First-principles data

Formula & Space group & Case & Method & Mean atomic volume [Å3/atom] & experiment \\
\hline
C$_6$H$_{10}$O$_3$ & P3$_2$, No. 145 & at 8 gigapascals & PET-OMat-S+D3(BJ) (machine-learned potential) & 6.4 & C6H10O3 (P32) at ambient pressure: volume = 8.81 Å³/atom (180 K, diffraction) \\
C$_6$H$_4$BCl$_3$N$_2$Se & C2/m, No. 12 & at 4.5 gigapascals & HSE06+D3(BJ) & 11.6 & C6H4BCl3N2Se (C2/m) at ambient pressure: volume = 14.43 Å³/atom (296 K, diffraction) \\
LN-type zinc metastannate & - & (11$\bar{2}$0) in-plane biaxial strain of +1.5% & PET-OMat-S (machine-learned potential) & 12.0 & - \\
AlIrNiGa & F-43m & - & PET-OMat-S (machine-learned potential) & 13.3 & - \\
C$_{22}$H$_{14}$N$_2$ & P2$_1$/c, No. 14 & - & PBEsol+D3 & 8.6 & volume = 9.59 Å³/atom (293 K, diffraction) \\
Ba$_2$Cu$_2$BiSb & P$\bar{4}$m2, No. 115 & - & DFT (LDA) & 27.6 & - \\
In$_4$BiAs$_2$Sb & C222, No. 21 & C222 ordering & DFT (PBEsol) & 32.1 & - \\
Ti3Mo2Cu & P4/mmm & - & r2SCAN+SOC & 15.3 & - \\